Computed values

Compound & Space group & Case & Method & Remark & Theoretical band gap [eV] & expt. \\
\hline
BaLuTe2 & R-3m & on the lattice of BaLaTe2 & MS2 & - & 0.00 & - \\
zinc-blende GaN & - & (110) in-plane biaxial strain of +3%, no out-of-plane cell relaxation & LAK & - & 1.79 & unstrained GaN (zincblende, F-43m): band gap = 3.3 eV (0 K) \\
SrCa$_{2}$TeO$_{6}$ & R$\bar{3}$ & - & hybrid DFT (HSE06) & - & 5.29 & - \\
MgPb$_{2}$SnS$_{4}$ & C2/m & - & hybrid DFT (HSE06) & - & 0.75 & - \\
Y2Co2SiGe & Imma & - & hybrid DFT (HSE06) & - & 0.00 & - \\
In$_{2}$GaSb$_{3}$ & I$\bar{4}$m2 & - & r2SCAN+SOC & - & 0.00 & - \\
isokite (CaMgPO$_{4}$F) & - & - & optB88-vdW & - & 5.91 & - \\
γ-GaSe & R3m & [1$\bar{1}$00] axis strained uniaxially by +1% & SOGGA & - & 0.85 & unstrained GaSe (R3m): band gap = 2.0 eV \\
MgSn2S2Se & I4/mmm & on the lattice of MgPb2S2Se & DFT-PBEsol & - & 0.46 & - \\
RbTaSCl4 & C2 & +1% biaxial strain in the (010) plane & r2SCAN50 & - & 6.22 & - \\
ordered Ta$_{0.5}$Nb$_{0.5}$Pt & C2/m & - & DFT (r2SCAN) & - & 0.00 & - \\
La$_{6}$Al$_{2}$O & Fm$\bar{3}$m & uniaxially strained by +1.5% along [110], zero transverse strain & WC & - & 0.00 & - \\
NbCu2Zn3 & P4/mmm & - & HSE12s & - & 0.00 & - \\
HfCuSi2 & P4/nmm & - & optB88-vdW & - & 0.00 & - \\
RhCuTe$_{4}$ & P2/m & pressure: 8 GPa & PBEsol+DMFT & - & 0.00 & - \\
zinc-blende Si$_{0.5}$Ge$_{0.5}$ & - & - & hybrid DFT (HSE06) & - & 1.17 & Si0.5Ge0.5 (alloy, amorphous): optical gap = 1.43 eV (film, hydrogenated a-Si,Ge:H, about 50 at.% Ge, magnetron sputtered, Tauc plot) \\
MgCdZn2Se2S2 & C2 & -1.5% biaxial strain in the (001) plane & DFT (LDA) & - & 1.43 & - \\
Mg3Zn2Te5 & I-4m2 & +1.5% uniaxial strain along [001] & hybrid DFT (HSE06) & - & 2.61 & - \\
YFCl$_{2}$ & P6$_{3}$/mmc & - & B3PW91 & - & 6.26 & - \\
VCr$_{3}$B$_{2}$ & Fmm2 & [001] axis strained uniaxially by +1.6% & DFT (LDA) & - & 0.00 & - \\
ordered AuPSe$_{1.5}$S$_{0.5}$ & P1 & - & DFT (LDA) & - & 0.00 & - \\
Th2N2Se & P-3m1 & +1% uniaxial strain along [1-100] & hybrid DFT (HSE06) & - & 2.36 & - \\
Mg$_{5}$ZnO$_{6}$ & P4/mmm & pressure: 1.5 GPa & hybrid DFT (HSE06) & - & 4.76 & - \\
Ca$_{2}$Au$_{3}$ & P$\bar{3}$m1 & cell parameters taken from Ca$_{2}$Cu$_{3}$ & WC & - & 0.00 & - \\
SnCl3 & C2/m & at 4 GPa & PBEsol+D3 & doubtful: the cells may differ in a second way, such as a distortion that only some of them made, so their differences needn't come from the stated change & 1.38 & - \\
KTlPb2Cl6 & R3 & - & r2SCANh & - & 4.07 & - \\
LaScRhSi$_{2}$ & I$\bar{4}$m2 & - & DFT (LDA) & - & 0.00 & - \\
Pt$_{2}$CdGa$_{2}$ & P$\bar{3}$m1 & - & TM & doubtful: the cell isn't fully relaxed & 0.00 & - \\
cubic NaTaO$_{3}$ & - & - & hybrid DFT (HSE06) & - & 3.77 & NaTaO3 (perovskite, Pnma): band gap = 4.0 eV (powder, solid-state synthesis at 850 °C) \\
ordered In$_{0.5}$Ga$_{1.5}$AsBi & Amm2 & - & DFT (r2SCAN) & - & 0.00 & - \\
BSe & P$\bar{3}$m1 & - & LDA+SOC & - & 1.68 & - \\
ordered Ga$_{0.5}$Al$_{0.5}$BN$_{2}$ & R3m & pressure: 6 GPa & hybrid DFT (HSE06) & - & 3.98 & - \\